First-principles data

[PBE] rhombohedral magnesium gallium aluminum oxide (Mg3GaAlO6) [R3m, #160]: mean atomic volume = 11.2 Å3/atom
[LAK] cubic perovskite KBiO3: formation energy = -1.26 eV/atom
[PBE+D3(BJ)] Sn2SSe3 [P-3m1], on the lattice of W2SSe3: average distance from each atom to its closest neighbor = 2.681 Å, ⟨dNN⟩ (Sn site, 6-fold coordination) = 2.797 Å
[PBE] orthorhombic intermetallic FeCo5Pt6 [Cmmm, #65], under biaxial strain of +3% in the (001) plane: net magnetic moment μ = 1.23 μ_B/atom
[r2SCAN] trigonal HgZn3S2Se2 [P3m1, #156]: shear modulus (VRH average) = 25.77 GPa, modulus of elasticity (Hill average) = 68.34 GPa, C11 = 98.68 GPa, C12 = 49.30 GPa, C13 = 41.50 GPa
[r2SCAN] hexagonal Be2ScN2Cl [P-6m2, #187]: me* = 1.21 mₑ
[PBEsol] orthorhombic manganese phosphide (MnP) [Pnma, #62] (remark: doubtful: the cells may be in different spin or electronic states, so their differences needn't come from the stated change): density of states within about 0.2 eV of the Fermi energy = 1.070 states/eV per atom
[PBE] CoAgCuAl [I-4m2], -1% biaxial strain in the (001) plane: calculated Eg = 0.00 eV
[WC] rhombohedral Cd2Zn3S3Se2 [R3m, #160], under biaxial strain of -1.6% in the (0001) plane: me* = 0.13 mₑ
[PBEsol] monoclinic ordered Hf0.5Ti0.5O2 [P2_1, #4]: calculated Eg (direct) = 2.560 eV
[PBE] trigonal zirconium tungsten nitride (ZrW5N6) [P-31m, #162], uniaxial strain ε = -0.5% along [1-100]: density of states within about 0.4 eV of the Fermi energy = 0.433 states/eV per atom, energy difference ΔE with respect to the unstrained lattice = 0.337 meV atom⁻¹, σ (uniaxial, tension positive) = -1.990 GPa
[PET-OMat-S (machine-learned potential)] trigonal hafnium molybdenum titanium nitride (HfMoTiN3) [P3m1, #156] (remark: without LO-TO splitting): highest-frequency Γ mode without LO–TO splitting = 522 cm⁻¹
[PET-OMAD-S+D3(BJ) (machine-learned potential)] monoclinic scandium indium aluminum nitride (Sc3In2Al3N8) [Cm, #8], ordered, space group Cm, 50% unlike pairs: formation energy = -1.25 eV/atom
[rSCAN] zinc blende SiC: mean atomic volume = 10.3 Å3/atom; vs experiment: volume 10.35 Å³/atom (diffraction)
[PBE] RuTaO4 [Cmmm], at 15 GPa: density of states within about 0.2 eV of the Fermi energy = 0.537 states/eV per atom
[PBE+U] monoclinic sodium lithium iron oxide (Na6Li2Fe5O10) [Cm, #8]: lattice constant a = 8.478 Å, lattice constant b = 14.37 Å, cell parameter along the c axis = 5.763 Å, conventional-cell β = 113.9 °
[r2SCAN] orthorhombic ordered InTe0.5S0.5 [Ima2, #46], uniaxial strain ε = +1% along [100]: calculated Eg (direct) = 0.220 eV
[r2SCAN] rhombohedral ordered Zr0.5Ti0.5N [R-3m, #166], cell parameters taken from ZrMoN2: density of states within about 0.2 eV of the Fermi energy = 0.390 states/eV per atom
[PBE+D3(BJ)] T-La2CuO4 [I4/mmm, #139], under biaxial strain of +2% in the (001) plane: calculated Eg = 0.00 eV
[r2SCAN] orthorhombic strontium cobalt tungsten oxide (Sr4CoWO8) [Cmmm, #65]: max. atomic spin moment ms = 2.690 Bohr magnetons
[PET-OMAD-S (machine-learned potential)] trigonal PbSi3C3Sn [P3m1, #156]: frequency of the lowest Γ-point optical mode (negative values denote imaginary frequencies) = 24.09 cm⁻¹
[MACE-MPA-0 (machine-learned potential)] cubic calcium lead zirconium oxide (Ca2PbZrO6) [Fm-3m, #225]: mean atomic volume = 14.9 Å3/atom
[PBEsol] ZrHfO4 [P21/m], at 6 GPa: mean atomic volume = 10.6 Å3/atom
[PET-MAD-S 1.6 (machine-learned potential)] LiZnAlF6 [P312]: frequency of the lowest Γ-point optical mode (negative values denote imaginary frequencies) = 144.7 cm⁻¹
[PBEsol] rhombohedral intermetallic Hf2PtNiSn2 [R3m, #160]: me* = 0.77 mₑ
[PBEsol] trigonal ruthenium zirconium titanium nitride (RuZrTiN3) [P3m1, #156], cell parameters taken from HfZrTiN3: average distance from each atom to its closest neighbor = 2.119 Å, ⟨dNN⟩ (Ru site, 6-fold coordination) = 2.208 Å
[EAM (force field)] monoclinic intermetallic Co6PdNi [Pm, #6], under biaxial strain of -4.5% in the (001) plane: mean atomic volume = 11.0 Å3/atom
[PET-MAD-S 1.6 (machine-learned potential)] HgBe5Te6 [Cm]: mean atomic volume = 24.5 Å3/atom
[r2SCAN+D3(BJ)+SOC] hexagonal intermetallic IrRhPt6 [P-6m2, #187], under biaxial strain of -2.4% in the (0001) plane: density of states within about 0.2 eV of the Fermi energy = 1.359 states/eV per atom
[r2SCAN] Ba2SnTiO6 [P4mm], started as P4mm: lattice constant a = 5.731 Å, cell parameter along the c axis = 4.136 Å, mass density = 6.567 g/cc, average distance from each atom to its closest neighbor = 2.142 Å, minimum distance from Sn to any other atom = 2.063 Å
[RPBE] Mn2Fe2PtNi5 [P4mm], -0.5% uniaxial strain along [001]: net magnetic moment μ = 1.62 μ_B/atom
[PBE] orthorhombic intermetallic IrCo3 [Cmc2_1, #36], under biaxial strain of +1.6% in the (001) plane: mean atomic volume = 12.2 Å3/atom